Computed values

TaNO (I41md)
functional: r2SCAN-L
calculated smallest direct gap: 2.106 eV
measured: TaNO (C2/m): smallest direct gap 2.59 eV (powder, optical)

Cu4 Te4 Ti1 (No. 121)
functional: B3PW91
calculated smallest direct gap: 2.306 eV

Pb2ScNbO6 (Fm-3m), on the lattice of Pb2AlNbO6
functional: GGA-PBEsol
calculated smallest direct gap: 2.516 eV
measured: unstrained Pb2ScNbO6 (alloy, Pm-3m): band gap 3.2 eV (optical absorption edge)

magnesite (MgCO$_{3}$) (No. 167), -0.75% biaxial strain in the (0001) plane
functional: WC
calculated smallest direct gap: 5.467 eV

YScN2 (Pmmn), +0.75% biaxial strain in the (001) plane
functional: HSE06
calculated smallest direct gap: 0.994 eV

Hg1 Rb2 Te1 (No. 225)
functional: GGA-PBEsol
calculated smallest direct gap: 1.953 eV

marcasite FeS$_{2}$ (No. 58), +0.75% biaxial strain in the (001) plane
functional: HSEsol
calculated smallest direct gap: 2.976 eV

Fr2 I6 In1 Lu1 (No. 225)
functional: DD-RSH-CAM
calculated smallest direct gap: 3.998 eV

B1 Te1 (No. 164)
functional: HSE06+D3
calculated smallest direct gap: 3.421 eV

B3 ZnO, +2.4% uniaxial strain along [001]
functional: HSE06
calculated smallest direct gap: 2.340 eV
energy relative to the unstrained cell: 1.442 meV/atom
uniaxial stress, positive in tension: 1.693 GPa
measured: unstrained ZnO (zinc blende, F-43m): band gap 3.27 eV

ordered Ga$_{0.5}$Al$_{0.5}$N (No. 160), +1.2% biaxial strain in the (0001) plane
functional: r²SCAN
calculated smallest direct gap: 2.958 eV

In3AlAs4 (R3m)
functional: HSE06
calculated smallest direct gap: 0.791 eV

Li2O (Fm-3m)
functional: r2SCAN-L
calculated smallest direct gap: 5.985 eV

As2 Sr3 (No. 164)
functional: M08-HX
calculated smallest direct gap: 3.169 eV

C1 Ga1 Li1 (No. 216)
functional: mTASK
calculated smallest direct gap: 2.404 eV

ordered MgSe$_{0.4}$Te$_{0.6}$ (No. 119)
functional: HSE06
calculated smallest direct gap: 3.043 eV